| Crystal | Space group | System | Method | Remark | Result | experiment |
|---|---|---|---|---|---|---|
| monoclinic PdPt4 | C2/m | - | MS-PBEl | - | density of states within about 0.2 eV of the Fermi level 1.821 states/eV per atom | - |
| Nb2Sn3Te10 | P-3m1 | - | BEEF-vdW | - | density of states within about 0.4 eV of the Fermi level 0.656 states/eV per atom | - |
| rhombohedral Au2AgSn4 | R-3m | at 3 GPa | r²SCAN | - | density of states within about 0.2 eV of the Fermi level 0.371 states/eV per atom | - |
| orthorhombic CoRhPt4 | Cmmm | - | TM | - | density of states within about 0.2 eV of the Fermi level 1.075 states/eV per atom; spin polarisation near the Fermi level -9.46 %; largest spin moment on one atom 2.093 μB | - |
| tetragonal TaTiPt2 | P4/mmm | - | HSE06 | - | density of states within about 0.2 eV of the Fermi level 0.760 states/eV per atom; mean Fermi velocity 6.057 10⁵ m/s | - |
| orthorhombic VW3 | Immm | -0.8% (010) biaxial strain | r²SCAN | - | calculated band gap 0.0 eV | - |
| rhombohedral CsSbTe2 | R3m | - | TASK | - | calculated smallest direct gap 1.800 eV | - |
| Pb2SnCdTe4 | C2/m | - | SevenNet-l3i5 (machine-learned potential) | - | volume 33 Å³ per atom | - |
| orthorhombic MnAlGe | Pmmn | up-up-down-down magnetic structure | r²SCAN | doubtful | energy relative to the parallel start 30.46 meV per Mn atom | - |
| Mn4Fe3Ni | I4/mmm | - | rVV10 | - | volume 12 Å³ per atom | - |
| Mg4SnS2Se3 | R-3m | - | PET-OMat-S (machine-learned potential) | - | volume 21 Å³ per atom | - |
| orthorhombic PbV2O6 | Pmma | lattice fixed to that of PbNb2O6 | PBEsol | doubtful: the gap is so narrow that the bands may be crossed or inverted | calculated smallest direct gap 0.180 eV | unstrained PbV2O6 (Pnma): band gap = 2.6 eV |
| CsKSF6 | P312 | - | SevenNet-l3i5 (machine-learned potential) | - | lowest optical phonon at the zone centre (negative if imaginary) -236.4 cm⁻¹ | - |
| trigonal ordered Ti0.6Zr0.4S0.2Se1.8 | P3m1 | - | rev-vdW-DF2 | - | formation energy -1.2 eV per atom | - |
| T′-type La3Ni2O6 | - | - | LDA | doubtful: it includes the strain energy of another functional's geometry | formation energy -2.9 eV per atom | - |
| CaPbTeO6 | P312 | on the lattice of SrPbTeO6 | TASK | - | hole mass (harmonic mean over directions) 4.984 m_e | - |
| monoclinic Pt2CuAl | P2/m | +2% strain applied along the [001] axis | r²SCAN | - | lattice constant a 4.408 Å; lattice constant b 2.836 Å; lattice constant c 4.924 Å; density 14.00 g/cm³; mean distance to the nearest neighbour 2.613 Å; shortest distance from Pt to its first shell of neighbours 2.613 Å | - |
| orthorhombic Ba5Bi4 | Cmce | at 1 GPa | CHGNet 0.3.0 (machine-learned potential) | - | volume 43 Å³ per atom | - |
| orthorhombic CaNiSi2 | Cmcm | - | HSE06 | - | calculated band gap 0.0 eV | - |
| hexagonal SrTi2HfO6 | P-6m2 | - | PBEsol | - | density of states within about 0.2 eV of the Fermi level 0.792 states/eV per atom; spin polarisation near the Fermi level 86.78 %; largest spin moment on one atom 0.782 μB | - |
| Sn4SSe2Te | R3m | on the lattice of Ge4SSe2Te | r²SCAN | doubtful: the result may have an error that comes from the set-up or the analysis | mean distance from the Sn site to its first shell of neighbours 2.881 Å | - |
| monoclinic SbCl5 | P2_1/c | at 3 GPa | rVV10 | - | mean electron effective mass 0.60 electron masses | - |
| orthorhombic Hf2Si | Pnma | - | HSE12 | - | volume 19 Å³ per atom | - |
| trigonal ZrMo2O8 | P-3m1 | -1% strain applied along the [11-20] axis | rev-vdW-DF2 | - | volume 16 Å³ per atom | unstrained ZrMo2O8 (C2/c): volume = 13.00 Å³/atom (diffraction) |
| rhombohedral SnGe6Se3Te4 | R3m | under biaxial strain of +1.5% in the (0001) plane, other dimensions fixed | r²SCAN+rVV10 | - | mean distance to the nearest neighbour 2.796 Å; shortest distance from Se to its first shell of neighbours 2.703 Å; longest distance from Se to its first shell of neighbours 3.151 Å | - |
| orthorhombic RuCuAl2 | Imm2 | - | MACE-MPA-0 (machine-learned potential) | - | bulk modulus 133 GPa | - |
| orthorhombic BaAu2VSe4 | I222 | spin-restricted | PBEsol | - | density of states within about 0.4 eV of the Fermi level 0.635 states/eV per atom; energy relative to the ferromagnetic start 155.6 meV per V atom | - |
| tetragonal YCo2P2 | I4/mmm | - | PBEsol | - | volume 13 Å³ per atom | - |
| cubic Pd2Si | Fm-3m | - | vdW-DF3-opt1 | - | volume 15 Å³ per atom | Pd2Si (P-62m): volume = 13.94 Å³/atom (diffraction) |
| ZrTiCo2 | Fm-3m | - | r²SCAN | - | formation energy -0.4 eV per atom | - |
| Hf6InGaN | F-43m | - | r²SCAN | - | density of states within about 0.2 eV of the Fermi level 0.818 states/eV per atom | - |
| cubic Li3AsO4 | P-43n | +3% (001) biaxial strain | LAK | - | onset of strong absorption (10 per μm) 5.839 eV; reflectance at 589 nm 6.615 %; refractive index at 589 nm 1.692; extinction coefficient at 589 nm 0.000; refractive index at 193 nm 2.033; extinction coefficient at 193 nm 0.267 | - |